Computed values

Ba4P2FCl (C2/m), +1% biaxial strain in the (010) plane; PBEsol; theoretical smallest direct gap: 0.971 eV
ordered ZrGe0.5Si0.5O4 (Cmm2); PBEsol (remark: without LO-TO splitting); top optical phonon: 824 cm⁻¹
strontium zinc nitride Sr2ZnN2 (I4/mmm), +2% biaxial strain in the (100) plane, other dimensions held; PET-OMAD-S+D3(BJ) (machine-learned potential); energy relative to the unstrained cell: 8.263 meV/atom; mean in-plane stress, positive in tension: 3.512 GPa
ZrNbN2 (P4/mmm); PBE; lattice constant a: 3.187 Å; lattice constant c: 4.509 Å; density: 7.692 g/cm³; mean distance to the nearest neighbour: 2.254 Å; shortest distance from N to its first shell of neighbours: 2.254 Å; longest distance from N to its first shell of neighbours: 2.254 Å
CsPbBr2Cl (P4/mmm), -2% biaxial strain in the (110) plane; GW (G0W0@PBE); theoretical band gap: 2.03 eV [measured: unstrained CsPbBr2Cl (phase not stated): band gap 2.57 eV (polycrystal)]
alpha-mercuric iodide (P42/nmc); rev-vdW-DF2; bulk modulus: 14 GPa [measured: bulk modulus 14.83 GPa (tetragonal, 293 K, isothermal, Hill average of single-crystal elastic constants, ultrasonic pulse)]
HfSeTe, atomically thin sheet, +1.5% biaxial strain in its plane; HSE06; theoretical smallest direct gap: 1.303 eV
scheelite-type strontium molybdate; PBE; volume: 15.2 Å³ per atom [measured: volume 14.71 Å³/atom (diffraction)]
ordered Sn0.5Ge0.5Si2N4 (Pm); r2SCAN; energy of formation: -0.78 eV per atom
CoCu3Al3 (Imm2), +1.5% biaxial strain in the (100) plane; PBEsol; lattice constant a: 2.738 Å; lattice constant b: 3.472 Å; lattice constant c: 18.48 Å; density: 6.249 g/cm³; mean distance to the nearest neighbour: 2.493 Å; shortest distance from Co to its first shell of neighbours: 2.418 Å
AlBAsSb (R3m); MS2; density of states within about 0.2 eV of the Fermi level: 0.122 states/eV per atom
chalcopyrite magnesium silicon nitride, +1% uniaxial strain along [001]; SCAN (remark: doubtful: the differences between the cells may be largely numerical noise or rounding); mean electron mass: 0.42 electron masses